First-principles data

In experiments on PdSn2 (I41/acd), the volume is 21.37 Å³/atom (diffraction). At the r2SCAN level, cubic PdSn2 in Pa-3 shows a mean atomic volume of 23.4 Å³/atom.

At the r2SCAN level, hexagonal CsIrO3 in P6_3/mmc shows a bulk elastic modulus of 39 GPa.

In experiments on ZnS (P63mc), the volume is 19.81 Å³/atom (diffraction). According to r2SCAN+rVV10, tetragonal ZnS in P4_2/mnm has a mean atomic volume of 20.3 Å³/atom.

According to r2SCAN+rVV10, Hg6SiSe8 in P-42m has a formation energy from the elements of -0.28 eV per atom.

At the r2SCAN+rVV10 level, orthorhombic Pt2B in Cmcm shows a formation energy from the elements of -0.22 eV per atom.

According to r2SCAN+rVV10, In2AlAs3 in C2221 has a formation energy from the elements of -0.44 eV per atom.

At the LDA level, rhombohedral AgBi2Te4 in R-3m shows a total magnetic moment per atom of 0.00 Bohr magnetons per atom.

According to HSE06, monoclinic BiP9 in P2_1/c has a calculated lowest direct bandgap of 2.48 eV and a ρ_calc of 2.91 g cm⁻³.

According to r2SCAN, the (21-31) rhombohedral La6WO12 surface in R-3 has an ionization potential of 5.49 eV.

According to r2SCAN, neutral V_Ge in orthorhombic Li3GeBO5 in Pna2_1 has a net magnetic moment of the vacancy supercell relative to the pristine supercell of 0.00 μB.

According to r2SCAN, monoclinic BiZr8Te15 in C2/m has a mean atomic volume of 31.9 Å³/atom.

At the a fit to the RPA's screening (on r2SCAN's bands) level, hexagonal ScNb3O6 in P6_322 shows a screening parameter μ of 1.41 Å⁻¹.

At the r2SCAN level, hexagonal BaBe3O4 in P-62c shows a bulk elastic modulus of 144 GPa.

According to r2SCAN+U, Cr2TiO5 in C2/c has a total magnetic moment per atom of 0.00 Bohr magnetons per atom.

At the r2SCAN level, trigonal MgBe2(PO4)2 in P-3 shows a shear elastic modulus of 77 GPa and a tensile modulus of 192 GPa.

At the r2SCAN+rVV10 level, triclinic Sc4Cr5MoO24 in P1 shows a mean atomic volume of 13.4 Å³/atom.

According to the study of doping limits (r2SCAN+rVV10, against HSE06's band edges), orthorhombic Cs2TeS2 in Cmc2_1 has a p-type Fermi level limit above Ev of -0.63 eV.

At the r2SCAN+rVV10 level, orthorhombic BaLu2Hf4S12 in Cmcm shows a mean atomic volume of 25.1 Å³/atom.

According to HSE06, MgS2 in Pa-3 has a mean atomic volume of 18.9 Å³/atom.

According to r2SCAN, the (001) orthorhombic Co5Ge surface in Cmme has a surface energy per unit area of 1.21 J/m2.

At the r2SCAN level, the (100) full-Heusler Ru2TiGe surface shows a surface energy per unit area of 2.85 J/m2.

According to r2SCAN, the (10-11) hexagonal Ta3VP4 surface in P6_3/mmc has a surface energy per unit area of 2.36 J/m2.

According to r2SCAN+U, monoclinic TlCa5Co2(SeO3)8 in C2 has a shear elastic modulus of 16 GPa and a tensile modulus of 43 GPa.

According to r2SCAN, triclinic Li2Ca9PbNi4Si8O32 in P1 (element: O) has a surface V_O formation energy of 2.33 eV.